Computed values

## gadolinium metaborate (C2/c, #15), temperature: 300
DFT (r2SCAN) results
proportion of heat-carrying phonon scattering due to four-phonon interactions in an r2SCAN BTE calculation at 300 K: 11.8 %
Λ50 at 300 K (phonon BTE, r2SCAN): 4.4 nm

## Al3Ge (Pmma, #51), non-spin-polarized
DFT (r2SCAN) results
volume per atom: 17.7 Å^3/atom

## Ga2GeAs2 (Imm2, #44)
r2SCAN+rVV10 results
compression modulus: 73 GPa

## NaInTe2 (R-3m)
DFT (r2SCAN) results
calculated minimum direct band gap: 0.63 eV

## indium (P63/mmc, #194)
DFT (r2SCAN) results
volume per atom: 26.3 Å^3/atom
expt.: In (I4/mmm): volume 26.14 Å³/atom (diffraction)

## CrIr2V3O12 (Cmmm, #65)
r2SCAN+U results
magnetization M: 0.00 μB per atom

## VWRu4CuGe (P4/mmm, #123)
DFT (r2SCAN) results
density: 11.87 g/cm^3
energy above the convex hull of competing phases: 64 meV/atom
cohesive energy per atom: 5.86 eV per atom
electronic DOS g(EF): 0.14 per eV per atom

## silicon dioxide (R32, #155)
DFT (r2SCAN) results
heat of formation: -2.98 eV per atom
expt.: SiO2 (phase not stated): formation enthalpy -217.7 kcal/mol (298 K, crystalline)

## La4BiO4I (P4/mmm, #123), temperature: 300
Boltzmann equation in PET-MAD, on a structure that the potential relaxed and DFT didn't results
ratio of coherences' conductivity κC to total lattice thermal conductivity at 300 K (Boltzmann equation, machine-learned force field): 2.00 %
relative weight of the four-phonon channel in the scattering of phonons that carry heat, from MLIP-based Boltzmann transport at 300 K: 17.0 %
phonon MFP at 50% of cumulative κL at 300 K from the Boltzmann transport equation with an MLIP: 16.6 nm
lattice contribution to the a-axis thermal conductivity at 300 K (MLFF + BTE): 5.92 W/m·K
lattice thermal conductivity along the b axis at 300 K from the Boltzmann transport equation with a machine-learning potential: 5.92 W/m·K
κL,c(300 K) from MLIP + phonon BTE: 0.86 W/m·K

## SrTi2O5 (Cmmm, #65)
DFT (r2SCAN) results
volume per atom: 11.5 Å^3/atom
expt.: SrTi2O5 (Cmm2): volume 24.65 Å³/atom (diffraction)

## Sr3Mg2CdZn3Sb6 (P31m, #157)
r2SCAN with the gap of HSE06, with independent particles results
film extinction coefficient at 365 nm: 2.48
365 nm refractive index (RI) of the film: 4.05

## iron(III) antimonate (I41md, #109)
hybrid DFT (HSE06) results
largest atomic magnetic moment: 4.04 μ_B
saturation magnetisation μ_0M_s: 0.00 T
energy change from FM to the most stable non-FM ordering: -94 meV per magnetic atom

## SbAsSe3 (P3m1, #156), (01-13) surface
r2SCAN+rVV10 results
E_surf: 0.27 J m⁻²

## Ca2Tm6CP6 (Fm-3m, #225)
a learned potential, quasi-harmonic to first order, on a structure that the potential relaxed and DFT didn't results
orientationally averaged coefficient of linear thermal expansion α at 300 K from a machine-learned interatomic potential: 8.8 ppm/K
average linear CTE (300–1000 K, MLIP): 9.4 ppm/K
mean Grüneisen constant at 300 K using a machine-learned force field: 1.27
αV KT (300 K, ML potential): 2.07 MPa/K
lattice thermal expansion coefficient (1/a)(da/dT) at 300 K with an ML potential: 8.8 ppm/K
αb (300 K, MLIP): 8.8 ppm/K

## GaSO3Cl2F (P-1, #2), element: F
the Bethe-Salpeter equation for an X-ray absorption spectrum (on r2SCAN's bands) results
BSE absorption cross-section at the first F K-edge peak: 3.38 Mb

## ordered K2Te1.5S1.5 (P1, #1)
r2SCAN+rVV10 results
pressure derivative of the average refractive index (dn/dP): 118.03 10⁻³ per GPa
largest stress-optical coefficient: 108.15 per TPa
maximum acousto-optical figure of merit n⁶p²/(ρv³) for longitudinal sound waves: 678.22 10⁻¹⁵ s³/kg
maximum Brillouin figure of merit n⁷p²/(ρv): 13222 10⁻⁹ m² s/kg

## K2Mn3Fe2O10 (C2/m, #12), (001) surface
r2SCAN+U results
IP: 2.85 eV

## KLaSe2 (R-3m, #166)
r2SCAN+rVV10 results
volume per atom: 31.8 Å^3/atom

## BeGaAlTiO6 (Cm, #8)
DFT (PBEsol) results
volume per atom: 9.2 Å^3/atom

## Ca3BSb (Pm-3m, #221)
DFT (r2SCAN) results
magnetization M: 0.00 μB per atom

## silver indium telluride (R3m, #160)
DFT (r2SCAN) results
heat of formation: -0.31 eV per atom
expt.: AgInTe2 (I-42d): formation enthalpy -123 kJ/mol

## scandium borate (C2/c, #15)
hybrid DFT (HSE06) results
calculated Eg: 6.24 eV

## ordered CdGe0.5Si0.5P2 (I-4, #82)
DFT (r2SCAN) results
calculated Eg: 1.61 eV

## WAl (P4/nmm, #129)
DFT (r2SCAN) results
density: 11.41 g/cm^3
energy above the convex hull of competing phases: 27 meV/atom
cohesive energy per atom: 5.90 eV per atom
electronic DOS g(EF): 0.40 per eV per atom

## RuBe3 (Pmma, #51)
DFT (r2SCAN) results
compression modulus: 187 GPa

## Fe3Rh (I4/mmm), (213) surface
DFT (r2SCAN) results
E_surf: 2.48 J m⁻²

## Na6CuIn7Se14 (R3, #146)
DFT (r2SCAN) results
G-modulus: 23 GPa
tensile modulus: 57 GPa

## YNbB4 (Pmmm, #47)
DFT (r2SCAN) results
minimum over directions of the phonon-limited resistivity ρ at 300 K (r2SCAN, with SOC correction if any): 13.96 μΩ-cm

## NaCaPbInSe4 (Imma), (010) surface
DFT (r2SCAN) results
E_surf: 0.38 J m⁻²

## CaFeO3 (Pnma)
r2SCAN+U results
largest atomic magnetic moment: 3.48 μ_B
saturation magnetisation μ_0M_s: 0.87 T
abs(P(EF)): 100 %
energy change from FM to the most stable non-FM ordering: 15 meV per magnetic atom
expt.: ordered moment 3.5 μB (for Fe, the larger of two Fe moments, in a spiral model, at 15 K, by neutron diffraction, on a powder)

## KTP-type TlTiO(AsO4)
DFT (r2SCAN) results
heat of formation: -2.07 eV per atom

## TlTiVO5 (Pna21, #33)
r2SCAN+U results
magnetization M: 0.00 μB per atom